Simulation summary

We ran PBE on B4 zinc monoxide (uniaxially strained by +1% along [11-20]) and found that its mean ε_trans is -0.352 %.
We ran PBE on cubic BST 50/50 (space group Fm-3m) and found that its mass per unit volume is 5.449 g/cm³, its average nearest-neighbour interatomic distance is 2.160 Å, its unit cell dimension a is 7.979 Å and its minimum nearest-neighbour distance for Ti is 1.995 Å.
In the lab, CoHf (Pm-3m) shows a formation enthalpy of -85.6 kJ/mol (298 K, direct synthesis calorimetry). We ran RPBE on CsCl-type CoHf (remark: doubtful: it includes the strain energy of another functional's geometry) and found that its formation energy from the elements is -0.36 eV/atom.
We ran LDA on Pd2NiGe2Si (space group P-4m2) (-3.6% biaxial strain in the (001) plane) and found that its computed band gap Eg is 0.00 eV.
When orthorhombic Ba2ZrTiO6 (space group Amm2) (uniaxially strained by -0.5% along [100]) is calculated with rigid-ion Morse (force field) (remark: doubtful), the average volume per atom is 13.8 Å^3/atom.
When tetragonal TiNbO4 (space group I-4m2) is calculated with LDA, the formation energy from the elements is -3.18 eV/atom.
When orthorhombic HFeSe2 (space group Pnnm) ((100)-plane biaxial strain: +3%) is calculated with LDA, the net magnetic moment μ is 0.20 μ_B/atom.
When orthorhombic Ru3Cu2NiAl6 (space group Cmmm) (uniaxially strained by -2.4% along [010]) is calculated with r²SCAN, the unit cell dimension a is 4.295 Å, the lattice parameter b is 12.53 Å, the unit-cell parameter c is 5.702 Å, the mass per unit volume is 7.047 g/cm³, the average nearest-neighbour interatomic distance is 2.510 Å and the shortest Ru nearest-neighbour distance is 2.489 Å.
When orthorhombic HfTi3S4O4 (space group Cmmm) is calculated with MACE-MPA-0 (machine-learned potential), the average volume per atom is 15.3 Å^3/atom.
We ran PBE+D3(BJ) on trigonal Re2S3Se (space group P3m1) and found that its mass per unit volume is 8.781 g/cm³, its average nearest-neighbour interatomic distance is 2.414 Å, its unit cell dimension a is 3.131 Å, its unit-cell parameter c is 12.19 Å and its average distance from the Re site to its 6 nearest neighbors is 2.434 Å.
When monoclinic Hg3ZnS2Se2 (space group Cm) is calculated with r²SCAN, the mass per unit volume is 7.078 g/cm³, the average nearest-neighbour interatomic distance is 2.483 Å, the lattice parameter b is 4.182 Å, the unit-cell parameter c is 7.249 Å, the β angle of the conventional unit cell is 117.4 degrees and the average distance from the Hg site to its 4 nearest neighbors is 2.610 Å.
We ran PBE on tetragonal CrMoO6 (space group P4/mmm) and found that its electronic DOS in a window of about ±0.2 eV centered on the Fermi energy is 0.515 states/eV per atom, its spin polarisation of the electronic states near the Fermi level is -21.80 % and its highest spin moment of any atom is 0.120 Bohr magnetons.
When rhombohedral SnPbSe2 (space group R-3m) ((10-10)-plane biaxial strain: -2.4%) is calculated with HSEsol, the computed band gap Eg is 0.00 eV.
We ran rev-vdW-DF2 on trigonal HfZrTi2Se8 (space group P3m1) ((0001)-plane biaxial strain: +1%) and found that its average volume per atom is 23.5 Å^3/atom.
We ran SevenNet-0 (machine-learned potential) on tetragonal WMoO6 (space group P4cc) ((001)-plane biaxial strain: -1%) and found that its average volume per atom is 14.1 Å^3/atom.
When cubic Laves phase YIr2 ((001)-plane biaxial strain: -0.5%) is calculated with PBEsol, the min. optical phonon freq. at Γ (imag. as negative) is 54.63 1/cm.
When hexagonal InScAsI (space group P-6m2) (pressure: 3 GPa) is calculated with rev-vdW-DF2, the electronic DOS in a window of about ±0.2 eV centered on the Fermi energy is 0.514 states/eV per atom.
When monoclinic TiCoTe4 (space group P2/m) is calculated with SCAN (remark: doubtful: it includes the strain energy of another functional's geometry), the formation energy from the elements is -0.40 eV/atom.
When Bi2FeAlO6 (space group R3) (+1.6% biaxial strain in the (11-20) plane) is calculated with revTPSS (remark: doubtful), the harmonic mean of the directional hole effective masses is 2.279 mₑ.
We ran LDA on hexagonal NbWSe4 (space group P-6m2) and found that its electronic DOS in a window of about ±0.2 eV centered on the Fermi energy is 0.461 states/eV per atom.
We ran PBE on tetragonal CdHgS2 (space group P4/mmm) and found that its elastic modulus C13 is 55.58 GPa, its elastic modulus C33 is 96.85 GPa and its elastic modulus C44 is 27.03 GPa.
We ran rev-vdW-DF2 on PbMgS2 (space group R3m) (at 6 GPa) and found that its average volume per atom is 24.9 Å^3/atom.
When tetragonal BaAg2GeS4 (space group I-42m) (ε_biax = +3% in the (001) plane, all other strains zero) is calculated with LAK, the harmonic mean of the directional hole effective masses is 0.628 mₑ, the energy relative to the unstrained structure is 15.84 meV/atom and the average in-plane stress (tensile positive) is 3.166 GPa.
When trigonal V2Sn2S7Se (space group P3m1) (uniaxially strained by -1% along [11-20]) is calculated with PBE+D3(BJ), the highest spin moment of any atom is 1.088 Bohr magnetons, the energy relative to the unstrained structure is 0.722 meV/atom and the applied uniaxial stress (σ > 0 for tension) is -1.176 GPa.